DFT results

[r2SCAN] tetragonal ordered CdTe0.5Se0.5 (space group P-4m2): volume = 31.9 Å³ per atom
[PBE0@PBE] Pb3SeTe2 (space group I4/mmm), (110) surface, 6.3 Å film: ionization potential = 4.93 eV
[MACE-MPA-0 (machine-learned potential)] orthorhombic nickel cobalt iridium silicide NiCoIrSi6 (space group Imm2): shear modulus (Hill average) = 45.35 GPa, Young's modulus (Hill average) = 125.0 GPa, highest zone-centre vibration of the computed cell = 381.8 cm⁻¹, energy of mixing from NiCo2Si6 and NiIr2Si6 in the Immm structure = 8.054 meV/atom
[SevenNet-l3i5 (machine-learned potential)] Zr2InC MAX phase(11-20) surface, film 6.7 angstroms in thickness: surface energy = 1.44 J/m²
[PBEsol+D3] monoclinic indium monosulfide (space group C2/m), sheet, number of layers: 3: ionization potential = 5.73 eV
[BLYP] Au2O3 (space group Fdd2), (010) surface, 6.4 Å film: ionization potential = 6.34 eV
[HSE06@PBE] orthorhombic ordered GeS0.5Se0.5 (space group Pmc21), sheet, number of layers: 2 (remark: doubtful): electron affinity = 3.35 eV
[PBE] tetragonal rutile tin dioxide(100) surface, film 7.2 angstroms in thickness: mean distance to the nearest neighbour = 2.042 Å, distance between the film's outermost nuclei = 6.958 Å, shortest distance between two atoms = 2.021 Å
[MACE-MPA-0 (machine-learned potential)] trigonal calcium copper aluminum antimonide CaCuAlSb2(11-20) surface (space group P3m1), film 4.4 angstroms in thickness: surface energy = 0.40 J/m²
[LDA] trigonal nickel cobalt germanide NiCo2Ge2(11-20) surface (space group P3m1), film 7.7 angstroms in thickness: density of states within about 0.2 eV of the Fermi level = 1.066 states/eV per atom
[PBEsol] tetragonal hafnium titanium zirconium oxide HfTiZr2O8 (space group I-42m), neutral native oxygen interstitial, 24-atom supercell, elemental reference states: defect formation energy = 1.66 eV
[rVV10] orthorhombic Au1 H1 O2 (space group Pmn21), sheet, number of layers: 3: calculated band gap = 1.08 eV
[RPBE] monoclinic scandium yttrium oxide ScYO3(100) surface (space group C2/m), film 11.6 angstroms in thickness: calculated band gap = 3.81 eV [experiment: ScYO3 (amorphous): band gap 6.0 eV (film)]
[PBE] In2Ga2PSb3 (space group Cm) (remark: doubtful: it includes the strain energy of another functional's geometry): energy of mixing from In4PSb3 and Ga4PSb3 in the Cm structure = 22.57 meV/atom
[HSE06@PBE] rhombohedral antimony trisulfide (space group R-3m), sheet, number of layers: 2: calculated smallest direct gap = 0.867 eV [experiment: bulk Sb2S3 (Pnma): smallest direct gap 1.72 eV (single crystal, direct, optical absorption)]
[PBE] cubic ordered AlAs0.25P0.75 (space group P-43m): bulk modulus = 79 GPa
[PBE] Ti2MnFe (space group P4/mmm), Ru substituting for Fe, under +1.5% of biaxial strain in the (001) plane, 1 in 8: density of states within about 0.4 eV of the Fermi level = 0.727 states/eV per atom, spin polarisation near the Fermi level = -36.42 %, net spin moment of the cell = 4.466 μB, largest spin moment on one atom = 0.836 μB
[PBE] zinc-blende Si0.5Ge0.5 (space group F-43m), neutral germanium vacancy defect, Si-rich case, periodic cell with 32 atoms (remark: doubtful: it includes the strain energy of another functional's geometry): defect formation energy = 3.49 eV
[MACE-MPA-0+D3(BJ) (machine-learned potential)] monoclinic aluminum indium gallium nitride AlIn2Ga3N6 (space group Cm): volume = 12.5 Å³ per atom
[PBEsol] calcium lead telluride CaPbTe2, (11-20) film, ~9 Å slab cut parallel to {110} of the cubic parent structure, with S occupying the outermost Te sites: mean distance to the nearest neighbour = 2.832 Å, height between the outermost atoms = 6.279 Å, distance from a replaced site to the nearest atom of the rest of the film = 2.714 Å
[LDA] CdAl2Te4 (space group I41/amd), Ga substituting for Cd, 1 in 4 (remark: doubtful: it includes the strain energy of another functional's geometry): substitution energy = 0.41 eV
[rev-vdW-DF2] Th-Hg compound ThHg2, (11-20) film, with a thickness of about 7 Å: work function = 4.32 eV
[PBE] NbPS (space group Immm): volume = 16.3 Å³ per atom [experiment: volume 16.08 Å³/atom (diffraction)]
[RPBE] W2MoN3 (space group P3m1) (remark: doubtful: it includes the strain energy of another functional's geometry): energy of formation = -0.16 eV per atom
[PBEsol] rhombohedral gallium nitride (space group R-3m): calculated smallest direct gap = 1.150 eV [experiment: GaN (2H, P63mc): band gap 3.4 eV]
[PBE] β-Ga2O3 (space group C2/m), (110) surface, 6.0 Å film: electron affinity = 4.95 eV [experiment: Ga2O3 (C2/m): electron affinity 4 eV (approximate)]
[PBE] indium phosphide(110) surface, film 12.6 angstroms in thickness: mean distance to the nearest neighbour = 2.555 Å, distance between the film's outermost nuclei = 10.99 Å, shortest distance between two atoms = 2.536 Å
[LDA] tetragonal ordered Hf0.5Zr0.5N(110) surface (space group P4/mmm), film 6.8 angstroms in thickness (remark: doubtful: it includes the strain energy of another functional's geometry): surface energy = 1.98 J/m²
[SevenNet-0 (machine-learned potential)] Mg2GeSiO6 (space group R3), neutral Ge vacancy, 40-atom cell, from the pure elements: defect formation energy = 10.00 eV
[B3LYP] cubic ordered K0.25Rb0.75H (space group Pm-3m): calculated band gap = 4.09 eV
[PBEsol] rhombohedral As3 Ga2 In3 P2 (space group R3m) (remark: doubtful: the gap is so narrow that the bands may be crossed or inverted): calculated smallest direct gap = 0.045 eV
[PBE+SOC] cubic Ag-Pt compound Ag3Pt(111) surface (space group Pm-3m), film 4.6 angstroms in thickness (remark: doubtful): density of states within about 0.2 eV of the Fermi level = 0.464 states/eV per atom